Simulation summary

Crystal & Space group & Case & Theory & Result & experiment \\
\hline
In4PAs2Sb & Pmm2 & - & DFT (LDA) & atomic volume 28 Å³/atom & - \\
hexagonal BP & P-6m2, No. 187 & P-6m2 before relaxation & DFT (LDA) & atomic volume 15 Å³/atom & BP (F-43m): volume = 11.68 Å³/atom (diffraction) \\
stannite Cu2MnSnS4 & I-42m, No. 121 & - & MACE-MPA-0 (machine-learned potential) & ΔEf -0.4 eV/atom & - \\
tetragonal NaGaSe2 & I4/mcm, No. 140 & - & DFT-PBEsol & harmonic average of the effective mass of holes over crystal directions 0.588 m₀ & - \\
rhombohedral Si7C4Ge3 & R3m, No. 160 & (0001)-plane biaxial strain: -0.75% & DFT-PBE & ε⊥ (normal to the (0001) plane) 0.392 % & - \\
tetragonal InGa6ScN8 & P-42m, No. 111 & in the InGa6AlN8 lattice & DFT (LDA) & calculated minimum direct energy gap 1.831 eV & - \\
tetragonal Pb2CoZnS4 & P4/mmm, No. 123 & - & optB86b-vdW & electronic DOS in a window of about ±0.2 eV centered on the Fermi energy 0.575 states/eV per atom; spin polarization ratio near the Fermi energy -73.01 %; highest spin magnetic moment among all atomic sites 1.355 μ_B & - \\
LaCoAsO & P4/nmm & at 4 GPa & DFT-PBEsol & net magnetic moment μ 0.1 μ_B/atom & LaCoAsO (tetragonal ZrCuSiAs-type layered oxypnictide, P4/nmm) at ambient pressure: saturation moment per atom = 0.07 μB (powder, magnetization) \\
tetragonal Ir2Pd & I4/mmm, No. 139 & (001) biaxial strain, ε∥ = +1.6%, ε⊥ = 0 & DFT (LDA) & electronic DOS in a window of about ±0.2 eV centered on the Fermi energy 1.296 states/eV per atom; average band velocity magnitude at EF 4.048 10⁵ m/s & - \\
monoclinic Sc4In2GaAlN8 & Cm, No. 8 & +3% strain applied along the [010] axis & MACE-MPA-0+D3(BJ) (machine-learned potential) & E_strained − E_unstrained 9.650 meV per atom; σ_uniaxial (tensile > 0) 9.122 GPa & - \\
K3NaSe2O6 & P-3 & - & SevenNet-0 (machine-learned potential) & atomic volume 18 Å³/atom & - \\
tetragonal Sb2Sr2CaFe2O8 & I4/mmm, No. 139 & - & r²SCAN+rVV10 & net magnetic moment μ 0.4 μ_B/atom & - \\